Simulation summary

GGA-PBEsol gives Cu3Au-type MnPt$_{3}$ (+1.6% biaxial strain in the (110) plane) a magnetization M of 1.06 μ_B/atom. Experimentally, unstrained MnPt3 (Cu3Au type, Pm-3m) has a saturation moment per atom of 1.01 μB (0 K, ordered state).

r2SCAN+SOC gives D03 Fe$_{3}$Al (-1% biaxial strain in the (001) plane) a magnetization M of 1.88 μ_B/atom. Experimentally, unstrained Fe3Al (Fm-3m) has a saturation moment per atom of 1.3 μB.

PBEsol+SOC predicts that FeNi3 (space group I4/mmm) (on the lattice of FePd3) has a magnetization M of 1.25 μ_B/atom. In experiments on unstrained FeNi3 (Cu3Au type, Pm-3m), the saturation moment per atom is 1.2 μB (0 K, ordered state).

HSE gives Mn$_{2}$FeC$_{6}$As$_{6}$ (space group P-31m) a magnetization M of 0.67 μ_B/atom.

optB86b-vdW+U predicts that orthorhombic CuGeO$_{3}$ (+0.5% biaxial strain in the (001) plane) (remark: not the ground state) has a magnetization M of 0.20 μ_B/atom.

GGA-PBEsol predicts that gamma′-Ni3Al (space group Pm-3m) (+1.6% biaxial strain in the (001) plane) has a magnetization M of 0.17 μ_B/atom. Measurements on unstrained Ni3Al (Pm-3m) find a saturation moment per atom of 0.0563 μB (magnetization measurement).

HSE gives Pd$_{8}$NiPt (space group Cmmm) (remark: doubtful) a magnetization M of 0.49 μ_B/atom.

optB88-vdW gives V$_{6}$CuAu (space group Pm-3) (remark: doubtful) a magnetization M of 0.21 μ_B/atom.

GGA-PBEsol gives SrRuTeO$_{6}$ (space group P312) (-2.4% uniaxial strain along [0001], other dimensions held) a magnetization M of 0.22 μ_B/atom.

BLYP predicts that Ba$_{2}$LaFeO$_{6}$ (space group Fm-3m) (remark: not the ground state) has a magnetization M of 0.30 μ_B/atom.

HISS gives Fe2CoPtNi2 (space group P4mm) (remark: doubtful: the cell isn't fully relaxed) a magnetization M of 1.74 μ_B/atom.

HSE gives Pb$_{3}$FeNb$_{2}$O$_{9}$ (space group P-3m1) (on the lattice of Ba3FeNb2O9) a magnetization M of 0.27 μ_B/atom.

r2SCAN+rVV10 gives cubic perovskite SrFeO$_{3}$ (-1.5% biaxial strain in the (110) plane) a magnetization M of 0.76 μ_B/atom. Measurements on unstrained SrFeO3 (Pm-3m) find a saturation moment per atom of 0.7 μB (in a saturating field, 4 K, pulsed-field magnetization along [111]).

HISS gives MnCu$_{2}$Al Heusler alloy a magnetization M of 1.09 μ_B/atom. When MnCu2Al (Fm-3m) is measured, the saturation moment per atom is 1.03 μB (L21, spontaneous magnetisation at 4.2 or 5 K).

HSE12 gives VFeF$_{6}$ (space group R-3) (+2% biaxial strain in the (0001) plane, other dimensions held) a magnetization M of 0.38 μ_B/atom.

r²SCAN gives Cr$_{3}$WSb$_{8}$ (space group P422) (-3.6% biaxial strain in the (110) plane, other dimensions held) a magnetization M of 0.65 μ_B/atom.

HSE gives MnCoNiCd (space group F-43m) a magnetization M of 1.58 μ_B/atom.

PBEsol+SOC gives Ag5Co (space group P4/mmm) a magnetization M of 0.00 μ_B/atom.

HSE predicts that Sr$_{2}$MnO$_{3}$ (space group Immm) (remark: doubtful: the k-mesh, or the interpolation on it, may be too coarse) has a magnetization M of 0.61 μ_B/atom.

r²SCAN gives MnFeZn$_{4}$ (space group P4/mmm) (+0.8% uniaxial strain along [100]) a magnetization M of 1.08 μ_B/atom.

HSEsol predicts that Y$_{2}$MnZnC (space group P4/mmm) has a magnetization M of 0.68 μ_B/atom.

GGA-PBEsol gives Ni2VPO7 (space group Cm) a magnetization M of 0.36 μ_B/atom.

PBEsol+SOC predicts that cubic CaFeO3 (space group Pm-3m) (on the lattice of SrFeO3) has a magnetization M of 0.70 μ_B/atom.

r2SCAN+rVV10 predicts that BaSrLaRuO$_{6}$ (space group R3) (remark: not the ground state) has a magnetization M of 0.30 μ_B/atom.

WC gives NbRuFe$_{4}$ (space group F-43m) a magnetization M of 1.39 μ_B/atom.

optB88-vdW gives Ni$_{2}$CoIn$_{3}$ (space group Cmmm) (on the lattice of Ni2AuIn3) a magnetization M of 0.09 μ_B/atom.

r²SCAN predicts that RuNiCu (space group P4mm) has a magnetization M of 0.40 μ_B/atom.

PBEsol+SOC predicts that Nb2Mn3Si (space group R-3m) has a magnetization M of 0.50 μ_B/atom.

PBEsol+SOC predicts that CsErS$_{2}$ (space group R-3m) (+2.4% biaxial strain in the (0001) plane, other dimensions held) has a magnetization M of 0.72 μ_B/atom.

PBEsol+SOC predicts that Li$_{3}$UO$_{4}$ (space group I4/mmm) (+3% uniaxial strain along [100], other dimensions held) has a magnetization M of 0.10 μ_B/atom.

DFT-LDA predicts that Co$_{2}$Si (space group Fm-3m) (+2% biaxial strain in the (001) plane) has a magnetization M of 0.14 μ_B/atom.

optB86b-vdW gives D019 Fe3Ga (space group P63/mmc) (+0.8% biaxial strain in the (10-10) plane) a magnetization M of 1.60 μ_B/atom.